DFT results

formula & space group & case & experimental value & theory & result \\
\hline
cubic Pt7Li & Fm-3m, no. 225 & - & a = 7.725 Å (diffraction) & PBEsol & lattice constant a 7.747 angstrom \\
trigonal Ga2InN3 & P3m1, no. 156 & Ga-site Fe (site 2 of 2), 1 in 8 & - & LDA & total spin magnetic moment of the cell 5.001 μ_B; maximum spin magnetic moment on a single atom 3.626 μ_B \\
orthorhombic Ag2NiPd(1 1 0) surface & Pmmm, no. 47 & 4.6 Å film & - & PBE & calculated bandgap 0.00 eV \\
tetragonal ordered AlSb0.5As0.5 & P-4m2, no. 115 & As-site Ge, 1 in 8 & - & PBEsol & lattice constant a 4.186 angstrom; cell parameter along the c axis 5.947 angstrom; mean dopant-site bond length (CN = 4) 2.474 angstrom; volumetric strain based on volume per atom 0.139 % \\